First-principles data

Ge2SbGaTe5 (P3m1), neutral Ge-on-Te antisite (next to 3 Sb), 36-atom cell
functional: rev-vdW-DF2
mean outward shift of the defect site's first shell of neighbours: -0.280 Å
largest shift of a host atom: 0.302 Å

D03 GaFe3, (110) surface plane, film 6.0 angstroms in thickness
functional: r2SCAN
remark: doubtful: it includes the strain energy of another functional's geometry
surface energy: 1.85 J/m2

NiPdFeMn (Pmm2), (110) surface plane, film 6.4 angstroms in thickness
functional: PBEsol
work function: 4.75 eV

cuprite (Cu2O), (111) surface plane, film 4.9 angstroms in thickness
functional: LDA
ionization energy: 5.10 eV
measured: ionisation energy 5.62 eV (cuprite, simple cubic, (111) face, 300 K, photoemission with 6 eV laser light)